Simulation summary

- Sc2Te (I4/mmm), -1.5% biaxial strain parallel to (001): DFT (LDA) density of states within about 0.2 eV of the Fermi level 0.841 states/eV per atom, energy relative to the unstrained cell 4.274 meV/atom, mean in-plane stress, positive in tension -2.392 GPa
- ScRhAu2 (P4/mmm): DFT (LDA) density of states within about 0.2 eV of the Fermi level 0.165 states/eV per atom
- Ag3Sb (Pmmn), +2.25% biaxial strain in the (010) plane: DFT-PBEsol density of states within about 0.2 eV of the Fermi level 0.231 states/eV per atom, energy relative to the unstrained cell 7.353 meV/atom, mean in-plane stress, positive in tension 2.802 GPa
- ZrSi2-type HfGe2, -4.5% biaxial strain parallel to (010): optB88-vdW density of states within about 0.2 eV of the Fermi level 0.297 states/eV per atom, energy relative to the unstrained cell 55.51 meV/atom, mean in-plane stress, positive in tension -11.45 GPa
- NiRu (Pm-3m), in the unit cell of NiMn: HISS density of states within about 0.2 eV of the Fermi level 0.563 states/eV per atom, spin polarisation near the Fermi level -77.97 %, largest spin moment on one atom 2.319 μB
- Sc2Y (I4/mmm): DFT-PBEsol density of states within about 0.2 eV of the Fermi level 1.746 states/eV per atom, mean Fermi velocity 2.523 10⁵ m/s, Drude plasma energy (mean over directions) 3.678 eV, Drude plasma energy (in the basal plane) 3.962 eV, Drude plasma energy (along c) 3.032 eV, resistivity times mean free path, ρλ (mean over directions) 10.71 10⁻¹⁶ Ω m²
- W2GaC (R3m), +2.4% biaxial strain in the (0001) plane: vdW-DF-cx density of states within about 0.2 eV of the Fermi level 0.576 states/eV per atom, mean Fermi velocity 4.972 10⁵ m/s
- ordered MgLaAuSi1.5Ge0.5 (C2): DFT-PBEsol density of states within about 0.2 eV of the Fermi level 0.417 states/eV per atom, shear modulus (Hill average) 45.42 GPa, Young's modulus (Hill average) 116.8 GPa, Poisson's ratio (Hill average) 0.286, longitudinal speed of sound in a polycrystal 4.533 km/s, transverse speed of sound in a polycrystal 2.480 km/s
- YTiPt4Al2 (P-6m2), in the unit cell of YScPt4Al2: DFT-PBEsol density of states within about 0.2 eV of the Fermi level 0.664 states/eV per atom
- Ga3Al2N4P (R3m): TPSS density of states within about 0.2 eV of the Fermi level 0.064 states/eV per atom
- ZnIr2Ga (Fm-3m): N12 density of states within about 0.2 eV of the Fermi level 0.234 states/eV per atom, mean Fermi velocity 9.967 10⁵ m/s
- YCu3Ga2 (Cmmm): SCAN density of states within about 0.2 eV of the Fermi level 0.332 states/eV per atom
- Hf4CN (I-4m2): AM05 density of states within about 0.2 eV of the Fermi level 0.394 states/eV per atom
- L10 FePt (P4/mmm), at 12 GPa: r2SCAN+SOC density of states within about 0.2 eV of the Fermi level 0.573 states/eV per atom, largest spin moment on one atom 3.171 μB, largest orbital moment on one atom, in size 0.056 μB; vs observed: FePt (P4/mmm): ordered moment 2.8 μB (for Fe, by neutron diffraction, on a bulk sample)
- FePtP (P4/nmm): DFT-PBEsol density of states within about 0.2 eV of the Fermi level 0.882 states/eV per atom, shear modulus (Hill average) 52.11 GPa, Young's modulus (Hill average) 145.1 GPa, elastic constant C11 314.7 GPa, elastic constant C12 155.7 GPa, elastic constant C13 174.1 GPa
- ordered LaIn0.5Ga1.5Al2 (Amm2), +1.6% axial strain in the [001] direction: DFT-PBEsol density of states within about 0.2 eV of the Fermi level 0.493 states/eV per atom, energy relative to the unstrained cell 1.003 meV/atom, uniaxial stress, positive in tension 0.840 GPa